{"formula": "Sc2InP", "sg": "C2/m", "xc": "HISS", "calculated Eg [eV]": 0.0}
{"formula": "ordered CdSe0.5S0.5", "sg": "P-4m2", "case": "periodic 1/1 multilayer", "xc": "r2SCAN+D3(BJ)-ATM", "V/N [A^3/atom]": 27}
{"formula": "YAlN2", "sg": "P3m1", "xc": "DFT-PBEsol", "a-axis lattice constant [Å]": 3.459, "unit-cell parameter c [Å]": 5.436, "ρ [g/cm^3]": 4.241, "average distance from each atom to its closest neighbor [Å]": 1.977}
{"formula": "ordered In0.5Ga0.5S", "sg": "R3m", "case": "[0001] axis strained uniaxially by +0.5%", "xc": "PET-OMat-S+D3(BJ) (machine-learned potential)", "V/N [A^3/atom]": 24}
{"formula": "TiAl5", "sg": "C2/m", "xc": "DFT-r2SCAN", "mean distance d_avg of the 12 nearest atoms from the Ti site [Å]": 2.825}
{"formula": "PdGeS4", "sg": "P2/m", "case": "at 2 GPa", "xc": "rVV10", "V/N [A^3/atom]": 19}
{"formula": "orthorhombic indium monosulfide", "xc": "rev-vdW-DF2", "V/N [A^3/atom]": 24, "expt.": "volume 23.29 Å³/atom (diffraction)"}
{"formula": "Y2In2GaN5", "sg": "R-3m", "case": "in the Sc2In2GaN5 lattice", "xc": "DFT-HSE06", "calculated minimum direct band gap [eV]": 2.989}
{"formula": "marcasite-type ruthenium dinitride", "case": "[001] axis strained uniaxially by +3%", "xc": "r2SCAN-L", "remark": "doubtful: the average over energy may be far from the value at the Fermi level itself, and can even change the other way", "mean density of states in a window of roughly ±0.2 eV centred on EF [states/eV per atom]": 0.442}
{"formula": "W3Cr5", "sg": "P4/mmm", "xc": "DFT-r2SCAN", "V/N [A^3/atom]": 13}
{"formula": "NaInSnF6", "sg": "P312", "xc": "WC", "V/N [A^3/atom]": 18}
{"formula": "A-type yttrium oxide", "xc": "DFT-PBEsol", "remark": "without LO-TO splitting", "highest-frequency Γ mode without LO–TO splitting [1/cm]": 505, "expt.": "Y2O3 (Ia-3): highest zone-centre phonon 592 cm⁻¹ (powder, Raman)"}
{"formula": "MgPt2Ga", "sg": "I4/mmm", "xc": "DFT-r2SCAN", "mean density of states in a window of roughly ±0.2 eV centred on EF [states/eV per atom]": 0.198, "mean Fermi speed [10⁵ m/s]": 11.49, "direction-averaged Drude plasma frequency [eV]": 6.994, "Drude ħω_p (ab-plane component) [eV]": 5.400, "c-axis Drude plasma frequency [eV]": 9.404, "ρ0λ averaged over transport directions [10⁻¹⁶ Ω m²]": 12.29}
{"formula": "La6Al2CO", "sg": "Fm-3m", "xc": "DFT (LDA)", "V/N [A^3/atom]": 25}
{"formula": "WVRh6", "sg": "P-6m2", "xc": "MACE-MPA-0 (machine-learned potential)", "VRH shear modulus G [GPa]": 134.8, "VRH Young's modulus [GPa]": 350.6, "second-order elastic constant C11 [GPa]": 518.4, "second-order elastic constant C12 [GPa]": 193.3, "second-order elastic constant C13 [GPa]": 186.7, "second-order elastic constant C33 [GPa]": 469.9}
{"formula": "In3Al2Ga2SbAs6", "sg": "Cm", "xc": "DFT-r2SCAN", "V/N [A^3/atom]": 26}
{"formula": "Al2Te2S", "sg": "P1", "xc": "DFT-r2SCAN", "formation energy per atom [eV/atom]": -0.7}
{"formula": "CsCl-type ruthenium aluminide", "case": "[001] axis strained uniaxially by -2.4%", "xc": "r2SCAN+SOC", "V/N [A^3/atom]": 13, "expt.": "unstrained RuAl (Pm-3m): volume 13.39 Å³/atom (diffraction)"}
{"formula": "CoRhF6", "sg": "R-3", "xc": "DFT-HSE06", "V/N [A^3/atom]": 13}
{"formula": "IrCuAl4", "sg": "I422", "xc": "DFT (LDA)", "mean density of states in a window of roughly ±0.2 eV centred on EF [states/eV per atom]": 0.376}
{"formula": "Mg3VO4", "sg": "P2/c", "xc": "DFT-PBEsol", "calculated minimum direct band gap [eV]": 1.147}
{"formula": "CdSiN2", "sg": "I-42d", "xc": "DFT-r2SCAN", "lowest zone-center optical phonon frequency (negative if imaginary) [1/cm]": 127.1, "directionally averaged lattice thermal conductivity κL at 300 K [W m⁻¹ K⁻¹]": 24.68, "lattice thermal conductivity perpendicular to the c axis at 300 K [W m⁻¹ K⁻¹]": 25.20, "c-axis lattice thermal conductivity at 300 K [W m⁻¹ K⁻¹]": 23.66, "average lattice thermal conductivity of the isotopically pure crystal at 300 K [W m⁻¹ K⁻¹]": 26.22}
{"formula": "Ta4P4TeSe3", "sg": "C2", "xc": "PET-MAD-S 1.6 (machine-learned potential)", "formation energy per atom [eV/atom]": -0.7}
{"formula": "Ta2NbNi", "sg": "P4/mmm", "xc": "DFT-PBEsol", "V/N [A^3/atom]": 16}
{"formula": "Zr2S", "sg": "P6_3/mmc", "case": "[0001] axis strained uniaxially by -0.75%", "xc": "DFT (LDA)", "V/N [A^3/atom]": 19}
{"formula": "Cs2Rb2AuI2Br", "sg": "Cmmm", "xc": "DFT-r2SCAN", "average high-frequency dielectric constant": 2.765, "orientationally averaged refractive index in the long-wavelength limit": 1.663}
{"formula": "A15 tungsten", "xc": "AM05", "V/N [A^3/atom]": 16, "expt.": "volume 16.42 Å³/atom (diffraction)"}
{"formula": "Sr2LuWO6", "sg": "C2/m", "case": "+2.25% shear deformation between [100] and [010]", "xc": "DFT-PBEsol", "lowest zone-center optical phonon frequency (negative if imaginary) [1/cm]": 63.98}
{"formula": "Cd2HgS2Te", "sg": "Imm2", "case": "biaxially strained by +1.5% in the (010) plane", "xc": "DFT-r2SCAN", "V/N [A^3/atom]": 29}
{"formula": "OsSi4P4", "sg": "P1", "case": "[010] axis strained uniaxially by -1.5%", "xc": "DFT-r2SCAN", "lowest zone-center optical phonon frequency (negative if imaginary) [1/cm]": 191.1, "average high-frequency dielectric constant": 13.19, "orientationally averaged refractive index in the long-wavelength limit": 3.631}
{"formula": "MgZrFe4", "sg": "F-43m", "xc": "MACE-MPA-0 (machine-learned potential)", "formation energy per atom [eV/atom]": -0.2}
{"formula": "AgCuAl2O4", "sg": "P-6m2", "case": "biaxially strained by -2.4% in the (0001) plane", "xc": "LDA+U", "ΔE vs. the undeformed cell [meV atom⁻¹]": 14.98, "mean biaxial stress (tension positive) [GPa]": -10.38}